[HSE12s] anti-CdCl2-type diyttrium carbide: atomic volume = 23.1 A^3/atom [observed: volume 22.71 Å³/atom (diffraction)]